First-principles data

Formula	Space group	Case	experiment	Theory	Remark	V/N [Å^3/atom]
MgV2Se4	C2/m	-	-	PBEsol	-	18.5
Al4PN3	P-43m	-	-	PBEsol	-	12.6
Y2SSe2	Immm	(100) plane strained biaxially by -1.5%	-	WC	-	26.1
In2PAs	R3m	-	-	PBEsol+D3	-	26.8
BaCaTe2	R-3m	-	-	rMS-RPBEl	-	39.3
Pd2Cu	P63/mmc	-	-	r2SCAN	-	13.9
GdKO2	R-3m	-	-	HSE06	-	19.6
Ca2PdAu	Fm-3m	-1% biaxial strain in the (110) plane	-	HSE06	-	23.1
HfAlC2	P4/mmm	uniaxially strained by +1.2% along [001]	-	SCAN	-	11.3
CdInSbS	R3m	-	-	vdW-DF2	-	34.1
BC8 Si	-	uniaxially strained by -1.5% along [001]	unstrained Si (Ia-3): volume = 18.26 Å³/atom (diffraction)	TPSS	-	18.0
CaCuSb	P4/nmm	-	CaCuSb (P63/mmc): volume = 23.29 Å³/atom (diffraction)	SevenNet-l3i5 (machine-learned potential)	-	23.3
TaZnGa2	P4/mmm	-	-	PET-OMAD-S (machine-learned potential)	-	15.1
CdGaAlSSe3	P1	(001) plane strained biaxially by +2%	-	TM	doubtful: the cell isn't fully relaxed	24.8
LiHg2TlS4	I-42m	-	-	HISS	-	24.3
Al3NAs2	I-4m2	uniaxially strained by +0.75% along [110]	-	r2SCAN	-	17.8